We ran vdW-DF3-opt2 on ZnWO4 (space group P2/c) and found that its K_0 is 152 GPa. Experiment gives it a bulk modulus of 145 GPa (wolframite, powder, high-pressure x-ray diffraction).